Calculated properties

When Sn3As4 (No. 121) (temperature: 300) is calculated with Boltzmann equation in PET-MAD, on a structure that the potential relaxed and DFT didn't, the average κL at 300 K (MLIP, BTE) is 8.55 W m⁻¹ K⁻¹, the maximum directional lattice thermal conductivity κ_lat at T = 300 K (BTE with MLIP force constants) is 9.64 W m⁻¹ K⁻¹, the LTC in the most thermally resistive direction at 300 K from the phonon Boltzmann equation with MLIP force constants is 8.01 W m⁻¹ K⁻¹, the κph anisotropy ratio (max/min, 300 K, MLFF + BTE) is 1.20, the average isotopically pure lattice thermal conductivity at 300 K (BTE, machine-learning potential) is 8.83 W m⁻¹ K⁻¹ and the average phonon linewidth as a percentage of frequency at 300 K from a BTE calculation with a machine learning potential (MLP) is 0.50 %.
When CsK3Al4O8 (Pca21) (temperature: 300) is calculated with Boltzmann equation in PET-MAD, on a structure that the potential relaxed and DFT didn't, the average κL at 300 K (MLIP, BTE) is 1.93 W m⁻¹ K⁻¹, the maximum directional lattice thermal conductivity κ_lat at T = 300 K (BTE with MLIP force constants) is 2.03 W m⁻¹ K⁻¹, the LTC in the most thermally resistive direction at 300 K from the phonon Boltzmann equation with MLIP force constants is 1.77 W m⁻¹ K⁻¹, the κph anisotropy ratio (max/min, 300 K, MLFF + BTE) is 1.15, the average isotopically pure lattice thermal conductivity at 300 K (BTE, machine-learning potential) is 1.93 W m⁻¹ K⁻¹ and the average phonon linewidth as a percentage of frequency at 300 K from a BTE calculation with a machine learning potential (MLP) is 4.20 %.
When Mg2Pt3O8 (No. 166) (temperature: 300) is calculated with Boltzmann equation in PET-MAD, on a structure that the potential relaxed and DFT didn't, the average κL at 300 K (MLIP, BTE) is 22.44 W m⁻¹ K⁻¹, the maximum directional lattice thermal conductivity κ_lat at T = 300 K (BTE with MLIP force constants) is 29.61 W m⁻¹ K⁻¹, the LTC in the most thermally resistive direction at 300 K from the phonon Boltzmann equation with MLIP force constants is 8.11 W m⁻¹ K⁻¹, the κph anisotropy ratio (max/min, 300 K, MLFF + BTE) is 3.65, the average isotopically pure lattice thermal conductivity at 300 K (BTE, machine-learning potential) is 22.61 W m⁻¹ K⁻¹ and the average phonon linewidth as a percentage of frequency at 300 K from a BTE calculation with a machine learning potential (MLP) is 0.91 %.
We ran Boltzmann equation in PET-MAD, on a structure that the potential relaxed and DFT didn't on K4Tl4Al6Si6O24ClF (No. 195) (temperature: 300) and found that its average κL at 300 K (MLIP, BTE) is 1.06 W m⁻¹ K⁻¹, its maximum directional lattice thermal conductivity κ_lat at T = 300 K (BTE with MLIP force constants) is 1.06 W m⁻¹ K⁻¹, its LTC in the most thermally resistive direction at 300 K from the phonon Boltzmann equation with MLIP force constants is 1.06 W m⁻¹ K⁻¹, its average isotopically pure lattice thermal conductivity at 300 K (BTE, machine-learning potential) is 1.06 W m⁻¹ K⁻¹, its average phonon linewidth as a percentage of frequency at 300 K from a BTE calculation with a machine learning potential (MLP) is 4.73 % and its off-diagonal fraction κOD/κL at 300 K (phonon Boltzmann transport, MLFF) is 57.22 %.
We ran Boltzmann equation in PET-MAD, on a structure that the potential relaxed and DFT didn't on TaV3P4O20 (No. 13) (temperature: 300) and found that its average κL at 300 K (MLIP, BTE) is 6.15 W m⁻¹ K⁻¹, its maximum directional lattice thermal conductivity κ_lat at T = 300 K (BTE with MLIP force constants) is 8.00 W m⁻¹ K⁻¹, its LTC in the most thermally resistive direction at 300 K from the phonon Boltzmann equation with MLIP force constants is 2.88 W m⁻¹ K⁻¹, its κph anisotropy ratio (max/min, 300 K, MLFF + BTE) is 2.78, its average isotopically pure lattice thermal conductivity at 300 K (BTE, machine-learning potential) is 6.16 W m⁻¹ K⁻¹ and its average phonon linewidth as a percentage of frequency at 300 K from a BTE calculation with a machine learning potential (MLP) is 1.23 %.
We ran Boltzmann equation in PET-OMat, on a structure that the potential relaxed and DFT didn't on HoIr3O6 (No. 12) (temperature: 300) and found that its average κL at 300 K (MLIP, BTE) is 24.42 W m⁻¹ K⁻¹, its maximum directional lattice thermal conductivity κ_lat at T = 300 K (BTE with MLIP force constants) is 38.00 W m⁻¹ K⁻¹, its LTC in the most thermally resistive direction at 300 K from the phonon Boltzmann equation with MLIP force constants is 6.00 W m⁻¹ K⁻¹, its κph anisotropy ratio (max/min, 300 K, MLFF + BTE) is 6.34, its average isotopically pure lattice thermal conductivity at 300 K (BTE, machine-learning potential) is 24.72 W m⁻¹ K⁻¹ and its average phonon linewidth as a percentage of frequency at 300 K from a BTE calculation with a machine learning potential (MLP) is 0.68 %.
We ran Boltzmann equation in PET-MAD, on a structure that the potential relaxed and DFT didn't on tin diselenide (No. 122) (temperature: 300) and found that its average κL at 300 K (MLIP, BTE) is 1.70 W m⁻¹ K⁻¹, its maximum directional lattice thermal conductivity κ_lat at T = 300 K (BTE with MLIP force constants) is 2.35 W m⁻¹ K⁻¹, its LTC in the most thermally resistive direction at 300 K from the phonon Boltzmann equation with MLIP force constants is 1.38 W m⁻¹ K⁻¹, its κph anisotropy ratio (max/min, 300 K, MLFF + BTE) is 1.71, its average isotopically pure lattice thermal conductivity at 300 K (BTE, machine-learning potential) is 1.74 W m⁻¹ K⁻¹ and its average phonon linewidth as a percentage of frequency at 300 K from a BTE calculation with a machine learning potential (MLP) is 1.20 %. In experiments on SnSe2 (P-3m1), the thermal conductivity is 6.9 W/(m K) (single crystal, in the basal plane, 300 K, laser flash).
We ran Boltzmann equation in PET-MAD, on a structure that the potential relaxed and DFT didn't on ZnBeS2 (No. 160) (temperature: 300) and found that its average κL at 300 K (MLIP, BTE) is 28.93 W m⁻¹ K⁻¹, its maximum directional lattice thermal conductivity κ_lat at T = 300 K (BTE with MLIP force constants) is 30.66 W m⁻¹ K⁻¹, its LTC in the most thermally resistive direction at 300 K from the phonon Boltzmann equation with MLIP force constants is 25.47 W m⁻¹ K⁻¹, its κph anisotropy ratio (max/min, 300 K, MLFF + BTE) is 1.20, its average isotopically pure lattice thermal conductivity at 300 K (BTE, machine-learning potential) is 31.20 W m⁻¹ K⁻¹ and its average phonon linewidth as a percentage of frequency at 300 K from a BTE calculation with a machine learning potential (MLP) is 0.70 %.
When TlCuIn6Se10 (No. 1) (temperature: 300) is calculated with Boltzmann equation in PET-MAD, on a structure that the potential relaxed and DFT didn't, the average κL at 300 K (MLIP, BTE) is 0.73 W m⁻¹ K⁻¹, the maximum directional lattice thermal conductivity κ_lat at T = 300 K (BTE with MLIP force constants) is 0.87 W m⁻¹ K⁻¹, the LTC in the most thermally resistive direction at 300 K from the phonon Boltzmann equation with MLIP force constants is 0.61 W m⁻¹ K⁻¹, the κph anisotropy ratio (max/min, 300 K, MLFF + BTE) is 1.43, the average isotopically pure lattice thermal conductivity at 300 K (BTE, machine-learning potential) is 0.74 W m⁻¹ K⁻¹ and the average phonon linewidth as a percentage of frequency at 300 K from a BTE calculation with a machine learning potential (MLP) is 2.79 %.
When NiPd4O5 (No. 84) (temperature: 300) is calculated with Boltzmann equation in PET-MAD, on a structure that the potential relaxed and DFT didn't, the average κL at 300 K (MLIP, BTE) is 58.23 W m⁻¹ K⁻¹, the maximum directional lattice thermal conductivity κ_lat at T = 300 K (BTE with MLIP force constants) is 62.75 W m⁻¹ K⁻¹, the LTC in the most thermally resistive direction at 300 K from the phonon Boltzmann equation with MLIP force constants is 55.97 W m⁻¹ K⁻¹, the κph anisotropy ratio (max/min, 300 K, MLFF + BTE) is 1.12, the average isotopically pure lattice thermal conductivity at 300 K (BTE, machine-learning potential) is 64.16 W m⁻¹ K⁻¹ and the average phonon linewidth as a percentage of frequency at 300 K from a BTE calculation with a machine learning potential (MLP) is 0.36 %.
We ran Boltzmann equation in PET-MAD, on a structure that the potential relaxed and DFT didn't on zirconia (No. 141) (temperature: 300) and found that its average κL at 300 K (MLIP, BTE) is 9.38 W m⁻¹ K⁻¹, its maximum directional lattice thermal conductivity κ_lat at T = 300 K (BTE with MLIP force constants) is 11.08 W m⁻¹ K⁻¹, its LTC in the most thermally resistive direction at 300 K from the phonon Boltzmann equation with MLIP force constants is 5.97 W m⁻¹ K⁻¹, its κph anisotropy ratio (max/min, 300 K, MLFF + BTE) is 1.86, its average isotopically pure lattice thermal conductivity at 300 K (BTE, machine-learning potential) is 9.44 W m⁻¹ K⁻¹ and its average phonon linewidth as a percentage of frequency at 300 K from a BTE calculation with a machine learning potential (MLP) is 2.62 %. Experiment gives ZrO2 (phase not stated) a thermal conductivity of 2 W/(m K) (typical value).
We ran Boltzmann equation in PET-MAD, on a structure that the potential relaxed and DFT didn't on magnesium selenide (No. 194) (temperature: 300) and found that its average κL at 300 K (MLIP, BTE) is 8.18 W m⁻¹ K⁻¹, its maximum directional lattice thermal conductivity κ_lat at T = 300 K (BTE with MLIP force constants) is 12.31 W m⁻¹ K⁻¹, its LTC in the most thermally resistive direction at 300 K from the phonon Boltzmann equation with MLIP force constants is 6.12 W m⁻¹ K⁻¹, its κph anisotropy ratio (max/min, 300 K, MLFF + BTE) is 2.01, its average isotopically pure lattice thermal conductivity at 300 K (BTE, machine-learning potential) is 8.41 W m⁻¹ K⁻¹ and its average phonon linewidth as a percentage of frequency at 300 K from a BTE calculation with a machine learning potential (MLP) is 3.08 %.
When CsVTeO6 (Pnma) (temperature: 300) is calculated with Boltzmann equation in PET-MAD, on a structure that the potential relaxed and DFT didn't, the average κL at 300 K (MLIP, BTE) is 3.52 W m⁻¹ K⁻¹, the maximum directional lattice thermal conductivity κ_lat at T = 300 K (BTE with MLIP force constants) is 4.15 W m⁻¹ K⁻¹, the LTC in the most thermally resistive direction at 300 K from the phonon Boltzmann equation with MLIP force constants is 3.13 W m⁻¹ K⁻¹, the κph anisotropy ratio (max/min, 300 K, MLFF + BTE) is 1.33, the average isotopically pure lattice thermal conductivity at 300 K (BTE, machine-learning potential) is 3.54 W m⁻¹ K⁻¹ and the average phonon linewidth as a percentage of frequency at 300 K from a BTE calculation with a machine learning potential (MLP) is 1.85 %.
We ran Boltzmann equation in PET-MAD, on a structure that the potential relaxed and DFT didn't on sodium aurate (No. 12) (temperature: 300) and found that its average κL at 300 K (MLIP, BTE) is 16.30 W m⁻¹ K⁻¹, its maximum directional lattice thermal conductivity κ_lat at T = 300 K (BTE with MLIP force constants) is 39.65 W m⁻¹ K⁻¹, its LTC in the most thermally resistive direction at 300 K from the phonon Boltzmann equation with MLIP force constants is 3.27 W m⁻¹ K⁻¹, its κph anisotropy ratio (max/min, 300 K, MLFF + BTE) is 12.13, its average isotopically pure lattice thermal conductivity at 300 K (BTE, machine-learning potential) is 16.31 W m⁻¹ K⁻¹ and its average phonon linewidth as a percentage of frequency at 300 K from a BTE calculation with a machine learning potential (MLP) is 2.77 %.
When KMgAlP2 (No. 119) (temperature: 300) is calculated with Boltzmann equation in PET-MAD, on a structure that the potential relaxed and DFT didn't, the average κL at 300 K (MLIP, BTE) is 4.26 W m⁻¹ K⁻¹, the maximum directional lattice thermal conductivity κ_lat at T = 300 K (BTE with MLIP force constants) is 5.65 W m⁻¹ K⁻¹, the LTC in the most thermally resistive direction at 300 K from the phonon Boltzmann equation with MLIP force constants is 1.48 W m⁻¹ K⁻¹, the κph anisotropy ratio (max/min, 300 K, MLFF + BTE) is 3.82, the average isotopically pure lattice thermal conductivity at 300 K (BTE, machine-learning potential) is 4.31 W m⁻¹ K⁻¹ and the average phonon linewidth as a percentage of frequency at 300 K from a BTE calculation with a machine learning potential (MLP) is 1.57 %.
We ran Boltzmann equation in PET-MAD, on a structure that the potential relaxed and DFT didn't on Be2GeO4 (No. 62) (temperature: 300) and found that its average κL at 300 K (MLIP, BTE) is 46.41 W m⁻¹ K⁻¹, its maximum directional lattice thermal conductivity κ_lat at T = 300 K (BTE with MLIP force constants) is 56.90 W m⁻¹ K⁻¹, its LTC in the most thermally resistive direction at 300 K from the phonon Boltzmann equation with MLIP force constants is 38.36 W m⁻¹ K⁻¹, its κph anisotropy ratio (max/min, 300 K, MLFF + BTE) is 1.48, its average isotopically pure lattice thermal conductivity at 300 K (BTE, machine-learning potential) is 50.07 W m⁻¹ K⁻¹ and its average phonon linewidth as a percentage of frequency at 300 K from a BTE calculation with a machine learning potential (MLP) is 0.43 %.